Computed values

Q: What does r²SCAN+rVV10 give for HfMnAu4 in C2/m (+3% shear strain between [010] and [100])?
A: The electronic density of states near the Fermi level (within about 0.2 eV) is 0.314 states/eV per atom, the near-E_F spin polarization is 22.50 %, the maximum atom-resolved spin moment is 4.327 μ_B, the E_strained − E_unstrained is 3.765 meV/atom and the shear stress τ is 2.285 GPa.

Q: What does r²SCAN give for LaRuIrB2 in I-4m2 (on the lattice of LaRuCoB2)?
A: The calculated electronic band gap is 0.00 eV.

Task: estimate the PET-OMAD-S (machine-learned potential) result for AuSn2In in P4/mmm.
Answer: E_form 0.02 eV atom⁻¹

Task: estimate the r²SCAN result for HfTi2N2 in Immm (at 2.5 GPa).
Answer: maximum first-shell Ti–neighbour separation r_max 2.093 Å and relative volume change -1.161 %

Q: What does PET-OMAD-S (machine-learned potential) give for BeCdSi2As4 in I-4?
A: The E_form is -0.12 eV atom⁻¹.

Task: estimate the HISS result for Ge4SSeTe2 in R3m (at 1.5 GPa).
Answer: calculated lowest direct bandgap 0.981 eV

Q: What does HISS give for FeCoNi2 in P4/mmm (+1% biaxial strain in the (001) plane) (remark: doubtful: it relaxed to a cell whose proportions differ from the given one's by over 8%)?
A: The V/N is 11.6 A^3/atom.

Task: estimate the GGA-PBEsol result for CaScZn4 in Pmmm (-1% biaxial strain in the (001) plane).
Answer: V/N 18.0 A^3/atom

Q: What does r²SCAN give for Ba2SnPbO6 in R3?
A: The orientationally averaged electronic relative permittivity ε_r,∞ is 4.126, the zero-frequency electronic refractive index (directional average) is 2.031 and the birefringence (n_e − n_o) is -0.128.

Q: What does optB88-vdW give for In2Ti2O7 in C2/m?
A: The V/N is 14.2 A^3/atom.

Q: What does GGA-PBEsol give for HfSnSi2O8 in I-4m2?
A: The second-order elastic constant C13 is 147.3 GPa, the second-order elastic constant C33 is 458.8 GPa, the second-order elastic constant C44 is 97.33 GPa, the ν_VRH is 0.300, the longitudinal sound velocity v_l (polycrystalline) is 7.457 km s⁻¹ and the polycrystalline shear wave velocity is 3.982 km s⁻¹.

Task: estimate the GGA-PBEsol result for cubic Cs2AgTlCl6.
Answer: maximum zone-centre vibrational frequency of the computational cell 227.5 cm^-1

Q: What does r²SCAN+D4 give for Ga2TeS in P6_3mc (+1.6% biaxial strain in the (0001) plane)?
A: The E_strained − E_unstrained is 4.160 meV/atom and the mean in-plane normal stress in the tension-positive convention is 1.683 GPa.

Task: estimate the r²SCAN result for LiSrP in P-6m2 (-1.2% biaxial strain in the (11-20) plane) (remark: without LO-TO splitting).
Answer: highest Γ-point phonon frequency 441 cm^-1

Q: What does GAM give for Fe2Co3Pd in P4mm?
A: The E_form is 0.00 eV atom⁻¹.

Q: What does mTASK give for CdZn4Se4Te in Cm?
A: The calculated lowest direct bandgap is 2.420 eV.

Task: estimate the rev-vdW-DF2 result for 2H-tantalum disulphide (+1.5% uniaxial strain along [1-100]) (remark: without LO-TO splitting).
Answer: highest Γ-point phonon frequency 394 cm^-1
When unstrained TaS2 (2H, P63/mmc) is measured, the highest zone-centre phonon is 404 cm⁻¹ (single crystal, 300 K, Raman spectroscopy).

Q: What does r²SCAN give for CoNiGeSi3 in R3m?
A: The lowest optical phonon frequency at Γ (imaginary shown as negative) is 103.8 cm^-1.

Q: What does MACE-MPA-0 (machine-learned potential) give for PbGe2 in Imm2?
A: The V/N is 29.0 A^3/atom.

Q: What does r²SCAN give for barium diazide (BaN6) in Fddd?
A: The V/N is 17.2 A^3/atom.

Task: estimate the HSE result for LiLuAg2P2 in P-3m1 (on the lattice of LiLaAg2P2).
Answer: calculated electronic band gap 0.65 eV

Task: estimate the HSE result for Co2Al3 in P-3m1.
Answer: lowest optical phonon frequency at Γ (imaginary shown as negative) 215.3 cm^-1

Task: estimate the GGA-PBEsol result for Zn3CdAl2P2N8 in P1.
Answer: hole conductivity effective mass (directional harmonic mean) 1.108 m0, polycrystalline shear modulus in the Voigt-Reuss-Hill approximation 94.99 GPa, E_VRH 244.0 GPa, ν_VRH 0.284 and longitudinal sound velocity v_l (polycrystalline) 7.807 km s⁻¹

Task: estimate the BEEF-vdW result for Sr2PtAl in R3m (+2% uniaxial strain along [11-20]).
Answer: V/N 34.6 A^3/atom